DFT results

HSE06+D3(BJ) gives ZnSbS3 (C2/m) (remark: doubtful: it relaxed to a cell whose proportions differ from the given one's by over 8%; without LO-TO splitting) an ω_max(Γ) of 374 cm^-1.

HSE06 hybrid DFT predicts that AlGaIn2P4 (Pm) (under uniaxial strain of -3% in the [010] direction) (remark: without LO-TO splitting) has an ω_max(Γ) of 428 cm^-1.

DFT (PBEsol) gives Co2ZrCa (P4/mmm) (at the lattice parameters of CaZrIr2) (remark: without LO-TO splitting) an ω_max(Γ) of 209 cm^-1.

PET-OMAD-S (machine-learned potential) predicts that hexagonal cadmium telluride (remark: without LO-TO splitting) has an ω_max(Γ) of 144 cm^-1. As measured, CdTe (F-43m) has a highest zone-centre phonon of 141 cm⁻¹ (Raman scattering).